First-principles data

ScBN2 in Pmn21 by LDA → E_f -1.6 eV/atom
ThCr2Si2-type Zn₂BaAs₂ by PBEsol → E_f -0.7 eV/atom
NaTi2O4 in Fd-3m by AM05 → E_f -2.9 eV/atom
HfZr2N3 in P-3m1 by PET-OMAD-S (machine-learned potential) → E_f -2.0 eV/atom
Nb₃S₃TeSe₂, two-dimensional crystal by PET-OMat-S (machine-learned potential) → E_f -0.9 eV/atom
MoW₃Se₆Te₂ in No. 6 by PET-OMat-S+D3(BJ) (machine-learned potential) → E_f -0.5 eV/atom
In₄AsSb₂P in No. 6 by PET-OMat-S+D3(BJ) (machine-learned potential) → E_f -0.1 eV/atom
AlMn₈NbZr₂ in No. 156 by SevenNet-0 (machine-learned potential) → E_f -0.2 eV/atom
Co₂Ir in No. 164 by PBE → E_f 0.1 eV/atom
SnSiGeC3 in Cm by PBE+SOC (remark: doubtful: it includes the strain energy of another functional's geometry) → E_f 0.4 eV/atom
Sn₄Pt in No. 68 by PBE (remark: doubtful: it includes the strain energy of another functional's geometry) → E_f -0.3 eV/atom
Al₄In₃YO₁₂ in No. 146 by PBEsol → E_f -2.5 eV/atom
CdAu in No. 166 by PBEsol → E_f -0.1 eV/atom; vs expt.: CdAu (Pm-3m): formation enthalpy = -37.8 kJ/mol
Ru₆NbTi₅ in No. 139 by TPSS (remark: doubtful: it includes the strain energy of another functional's geometry) → E_f -0.7 eV/atom
ferroelectric LiTaO3 in R3c by r²SCAN → E_f -2.9 eV/atom; vs expt.: formation enthalpy = -1419.2 kJ/mol (hexagonal, 298 K)
Y₂S₃ in No. 60 by r²SCAN → E_f -2.4 eV/atom; vs expt.: Y2S3 (P21/m): formation enthalpy = -1180 kJ/mol (298 K)
Sn₂SiGeO₈ in No. 1 by MACE-MPA-0 (machine-learned potential) → E_f -1.9 eV/atom
ThTe₂I₂ in No. 12, two-dimensional crystal, 1 layer by r2SCAN+D3(BJ) → E_f -1.3 eV/atom
Ag₆Ca₆As₅P in No. 174 by PBEsol → E_f -0.8 eV/atom
TaZrN in P31m by PBEsol → E_f -1.2 eV/atom
Sn₄KP₃O₁₂ in No. 161 by revPBE+D3(BJ) (remark: doubtful: it includes the strain energy of another functional's geometry) → E_f -1.8 eV/atom
TiZrSe₄ in No. 10 by PBE+D3(BJ) → E_f -1.2 eV/atom
SnHfGe₂Si₄O₁₆ in No. 5 by LDA (remark: doubtful: it includes the strain energy of another functional's geometry) → E_f -2.6 eV/atom
GaInCu₂O₄ in No. 164 by PBE → E_f -1.2 eV/atom